{"formula": "monoclinic HgTeSeS", "sg": "C2/m", "xc": "LDA", "electron band mass [m0]": 0.25}
{"formula": "rhombohedral Zn₂PdBa", "sg": "R-3m", "case": "biaxially strained by +3.6% in the (0001) plane", "xc": "r²SCAN+SOC", "atomic volume [Å³/atom]": 25.3}
{"formula": "tetragonal ZnAgCa₄", "sg": "P4/mmm", "xc": "PET-OMat-S (machine-learned potential)", "remark": "without LO-TO splitting", "ω_max(Γ) [cm^-1]": 165}
{"formula": "EuGe2-type BaSi₂", "case": "-2.4% uniaxial strain parallel to [0001]", "xc": "r2SCAN", "lowest zone-center optical phonon frequency (negative if imaginary) [cm^-1]": 144.5}
{"formula": "tetragonal ZnAuTi₂", "sg": "I4/mmm", "xc": "PET-OMat-S (machine-learned potential)", "stiffness matrix element C44 [GPa]": 73.90, "ν (Hill average)": 0.364, "aggregate compressional wave velocity V_P [km/s]": 4.143, "transverse acoustic velocity v_T in polycrystalline form [km/s]": 1.914, "Debye temperature from elastic constants [K]": 252.6}
{"formula": "cubic Bi₃Rh₄Nb₄Sb", "sg": "P-43m", "xc": "LDA", "remark": "doubtful", "atomic volume [Å³/atom]": 20.1}
{"formula": "tetragonal InCuAg", "sg": "I4mm", "xc": "r²SCAN+SOC", "atomic volume [Å³/atom]": 16.8}
{"formula": "tetradymite-type Bi2Te2Se", "sg": "R-3m", "case": "+3% uniaxial strain along [1-100], other dimensions held", "experiment": "unstrained Bi2Te2Se (ordered tetradymite, quintuple layers Te-Bi-Se-Bi-Te, R-3m): highest zone-centre phonon 154.6 cm⁻¹ (single crystal, 10 K, Raman scattering)", "xc": "GFN1-xTB (tight binding)", "remark": "without LO-TO splitting", "ω_max(Γ) [cm^-1]": 179}
{"formula": "rhombohedral ordered Ga₀.₄Al₀.₂In₀.₄Sb", "sg": "R3m", "xc": "r2SCAN", "lowest zone-center optical phonon frequency (negative if imaginary) [cm^-1]": 29.57}
{"formula": "anhydrous copper nitroprusside (CuFeC₅N₆O)", "case": "biaxially strained by +2.4% in the (001) plane", "xc": "PBEsol+U", "maximum local spin moment [Bohr magnetons]": 0.765}
{"formula": "triclinic ordered AlClI₀.₅Br₁.₅", "sg": "P1", "xc": "MACE-MPA-0+D3(BJ) (machine-learned potential)", "bulk modulus B_0 [GPa]": 18}
{"formula": "tetragonal SnPb₃SeTe₃", "sg": "P4/mmm", "xc": "HSE06", "formation energy from the elements [eV/atom]": -0.44}
{"formula": "Ir2Ag3", "sg": "R-3m", "xc": "r²SCAN+rVV10", "formation energy from the elements [eV/atom]": 0.29}
{"formula": "tetragonal In₂Ba₃O₅Se", "sg": "P4/mmm", "xc": "r2SCAN", "atomic volume [Å³/atom]": 19.0}
{"formula": "L12 Ni₃Ti", "experiment": "Ni3Ti (P63/mmc): volume 11.67 Å³/atom (diffraction)", "xc": "r2SCAN", "atomic volume [Å³/atom]": 11.4}
{"formula": "cubic MnMo₂V", "sg": "F-43m", "xc": "HSE06", "remark": "without LO-TO splitting", "ω_max(Γ) [cm^-1]": 278}